| Compound | Symmetry | Case | Functional | Remark | Highest zone-center phonon frequency [cm⁻¹] | experimental value |
|---|---|---|---|---|---|---|
| In3AsSb2 | Imm2 | - | PET-MAD-S 1.6 (machine-learned potential) | without LO-TO splitting | 208 | - |
| Mo<sub>2</sub>S<sub>2</sub>SeTe | P3m1 | - | PBE+D3(BJ) | without LO-TO splitting | 444 | - |
| WP | P-6m2 | +3% biaxial strain in the (0001) plane | DFT (PBEsol) | without LO-TO splitting | 391 | - |
| tin(IV) oxide | P4<sub>2</sub>/nmc | at 2 GPa | rigid-ion Morse (force field) | without LO-TO splitting | 774 | SnO2 (rutile, P42/mnm) at ambient pressure: highest zone-centre phonon = 776 cm⁻¹ (B2g Raman) |
| YTaO4 | P-4m2 | - | SevenNet-l3i5 (machine-learned potential) | without LO-TO splitting | 653 | YTaO4 (C2/c): highest zone-centre phonon = 825 cm⁻¹ (powder, Raman at room temperature) |
| CsCuO<sub>2</sub> | Cmcm | -0.75% biaxial strain in the (001) plane | DFT (PBEsol) | without LO-TO splitting | 658 | - |
| ScIn2AlO6 | R3 | - | DFT (PBE) | without LO-TO splitting | 612 | - |
| Mg2SnPCl3 | P4/mmm | - | PET-MAD-S 1.6 (machine-learned potential) | without LO-TO splitting | 272 | - |
| InGaPSb | Pmm2 | - | SevenNet-0 (machine-learned potential) | without LO-TO splitting | 274 | - |
| MnSnO<sub>4</sub> | Cmmm | - | LDA+U | without LO-TO splitting | 781 | - |
| Na<sub>3</sub>ClI<sub>2</sub> | P-3m1 | -1.5% biaxial strain in the (0001) plane | DFT (PBE) | without LO-TO splitting | 194 | - |
| SnSiO4 | Cmmm | +0.5% uniaxial strain along [001] | DFT (PBE) | without LO-TO splitting | 800 | - |